Computed values

At the DFT (LDA) level, the (100) LiCuBr2 surface (Pmn21, No. 31) (8.0 Å film) shows an E_vac − E_VBM of 4.75 eV. According to DFT (LDA), a sheet of InGaSe2 (P63mc) (2 layers) (remark: doubtful) has an E_vac − E_VBM of 5.98 eV. At the hybrid DFT (HSE06) level, a neutral Ba vacancy (site 1 of 2) in Ba3ZrTi2O9 (Amm2) (30-atom cell) shows a computed largest energy gap near the Fermi level of 3.212 eV, a computed gap between the highest occupied and lowest unoccupied levels of 0.000 eV, a M_tot per cell of 2 Bohr magnetons and a largest on-site spin moment of 0.352 Bohr magnetons. At the SevenNet-0 (machine-learned potential) level, Pb3BaHF7 (Amm2) shows an elastic Debye temperature θD of 213.3 K. According to PBE+D3(BJ), Ga4AlP4As (Imm2, No. 44) has a computed Eg (direct) of 1.504 eV. At the rigid-ion Morse (force field) level, the (100) BaSrTiO4 surface (I4mm, No. 107) (9.8 Å film) shows a specific surface energy of 1.08 J m-2. At the rev-vdW-DF2 level, TiTaC2 (R-3m, No. 166) shows a mean density of states in a window of roughly ±0.2 eV centred on EF of 0.298 states/eV per atom and a mean Fermi speed of 6.745 10⁵ m/s. At the DFT (PBE) level, a gallium dopant on a zinc site in MgZnF4 (Cmmm, No. 65) (under -2% of biaxial strain in the (001) plane ({001} on the underlying tetragonal axes), 1 in 4) shows a substitutional energy of 1.49 eV. According to MS2, the (11-20) surface of Ga2AlP3 (P3m1) (7.7 Å film) has an electron affinity of 4.25 eV. At the DFT (PBEsol) level, a bismuth dopant on a tellurium site in hexagonal zinc telluride (P63mc, No. 186) (1 in 18) shows a lattice parameter a of 4.268 angstrom, a lattice parameter c of 7.055 angstrom, an average distance from the dopant site to its 4 nearest neighbors of 2.635 angstrom and a per-atom volume change ΔV/V0 of 0.291 %. At the PBE+U level, SrMnSbF (P4/nmm, No. 129) shows a largest on-site spin moment of 4.529 Bohr magnetons. According to DFT (LDA), Ga6AsP2Sb3 (P31m, No. 157) has a mean density of states in a window of roughly ±0.4 eV centred on EF of 0.079 states/eV per atom. At the DFT (PBE) level, a tantalum dopant on a tungsten site in zinc tungstate (P2/c, No. 13) (1 in 4) (remark: doubtful) shows a substitutional energy of -0.19 eV. At the optB88-vdW level, a nanosheet of WMoSe4 (Pmma, No. 51) (2 layers) (remark: doubtful) shows an electron band mass of 0.71 m_e. According to PET-MAD-S 1.6 (machine-learned potential), AlB3N3P (Cm, No. 8) has a formation energy of -0.75 eV atom⁻¹. At the hybrid DFT (HSE06) level, ScCu2InO4 (P-3m1, No. 164) (under -1% of biaxial strain in the (0001) plane) shows a computed largest energy gap near the Fermi level of 2.030 eV and a computed gap between the highest occupied and lowest unoccupied levels of 2.030 eV. According to DFT (LDA), the (11-20) CuSi2P3 surface (P3m1, No. 156) (3.8 Å film) has a computed Eg (direct) of 0.930 eV. According to PW91, the (110) surface of Li2O (Fm-3m) (4.9 Å film) (remark: doubtful: it includes the strain energy of another functional's geometry) has a specific surface energy of 0.95 J m-2. According to DFT (LDA), a neutral vacant copper site (4-fold site) in copper(I) oxide (R-3m, No. 166) (24-atom cell) has a computed largest energy gap near the Fermi level of 1.203 eV and a computed gap between the highest occupied and lowest unoccupied levels of 0.000 eV. Experimentally, undoped Cu2O (Pn-3m) has a band gap of 2.0 eV (0 K). According to DFT (r2SCAN), Pb2PF (R-3m, No. 166) (remark: doubtful: it includes the strain energy of another functional's geometry) has a formation energy of -0.95 eV atom⁻¹. At the DFT (LDA) level, a neutral vacant sulfur site (site 2 of 3) in Ta2PdS6 (C2/m, No. 12) (27-atom cell, from the pure elements) (remark: doubtful: it includes the strain energy of another functional's geometry) shows a formation energy E_f of 3.11 eV. At the SevenNet-l3i5 (machine-learned potential) level, Zr2Ti2VN5 (Imm2, No. 44) shows a cell volume per atom of 10.6 Å^3/atom. According to PBE+D3(BJ), As substituting for Se (site 1 of 6) in TiSnPtSe6 (P3m1) (1 in 24) has a lattice parameter a of 3.717 angstrom, a lattice parameter c of 16.54 angstrom, an average distance from the dopant site to its 3 nearest neighbors of 2.667 angstrom and a per-atom volume change ΔV/V0 of -1.055 %. At the MACE-MPA-0 (machine-learned potential) level, Pb3CdTe4 (R-3m, No. 166) shows a cell volume per atom of 33.6 Å^3/atom. At the rev-vdW-DF2 level, a nanosheet of CdCoCl4 (C2/m, No. 12) (1 layer) shows an electron affinity of 6.26 eV. According to DFT (LDA), a chlorine dopant on a sulfur site (site 4 of 5) in W4S5Se3 (P3m1, No. 156) (1 in 15) (remark: doubtful) has a M_tot per cell of 0.001 Bohr magnetons and a largest on-site spin moment of 0.000 Bohr magnetons. According to DFT (PBEsol), the (100) AgAuSn surface (I4mm, No. 107) (3.7 Å film) has a specific surface energy of 0.79 J m-2. At the DFT (PBEsol) level, Se substituting for S (5-fold site) in Ba2CuHgS4 (P4/mmm) (1 in 16) (remark: doubtful) shows a mean density of states in a window of roughly ±0.4 eV centred on EF of 0.118 states/eV per atom. According to DFT (LDA), a nanosheet of Al2SbAs (P4mm, No. 99) (1 layer) (remark: doubtful) has an E_vac − E_VBM of 4.92 eV. At the HSE06@PBE level, the (10-10) wurtzite indium phosphide surface (P63mc, No. 186) (10.9 Å film) shows an electron affinity of 4.02 eV. When InP (zincblende, F-43m) is measured, the electron affinity is 4.38 eV. At the MACE-MPA-0 (machine-learned potential) level, a neutral Se-on-S antisite in Pb4SSe3 (P4/mmm) (32-atom cell, from the pure elements) shows a formation energy E_f of -0.10 eV. According to DFT (PBE), orthorhombic osmium diboride (Pmmn, No. 59) has a mean density of states in a window of roughly ±0.4 eV centred on EF of 0.227 states/eV per atom.